DFT results

- CaAl₂ZrO₆ (P4/mmm): SevenNet-0 (machine-learned potential) volume 10.1 Å³/atom
- titanium (P6/mmm), uniaxial strain ε = -0.5% along [112̄0]: DFT-PBE (remark: without LO-TO splitting) highest zone-center phonon frequency 219 cm-1
- Sn2Si3 (Cm): SevenNet-0 (machine-learned potential) lowest optical phonon at the zone centre (negative if imaginary) 51.60 cm⁻¹
- Pb₂ZnReO₆ (Fm3̄m): SevenNet-l3i5 (machine-learned potential) (remark: without LO-TO splitting) highest zone-center phonon frequency 786 cm-1
- SnCdS₂, 2D sheet, using the SnCdSe₂ cell parameters: DFT (r2SCAN) (remark: doubtful) ionization energy 6.02 eV
- LiC (Immm), -2.25% (100) biaxial strain, out-of-plane dimension fixed: DFT-PBE mean electron effective mass 0.59 m_e
- cobalt sulfate (Cmcm), at 3 GPa: DFT-PBE volume 11.1 Å³/atom; vs observed: CoSO4 (Pnma) at ambient pressure: volume = 11.45 Å³/atom (diffraction)
- antimony selenide, 2D sheet: HSE06@PBE electron affinity 4.26 eV
- Hg₂Si₂S₃Te₃ (C2/m): rev-vdW-DF2 formation energy -0.06 eV/atom
- Zn2SSe (P-4m2): PET-OMAD-S+D3(BJ) (machine-learned potential) bulk modulus 74 GPa
- Pb₂SnSSe₂ (Immm), uniaxial strain ε = +1.5% along [100]: r²SCAN+rVV10 volume 27.4 Å³/atom
- CsCl-type potassium iodide: DFT (LDA) (remark: without LO-TO splitting) highest zone-center phonon frequency 88 cm-1; vs observed: KI (Fm-3m): highest zone-centre phonon = 101 cm⁻¹ (film, far-infrared transmission)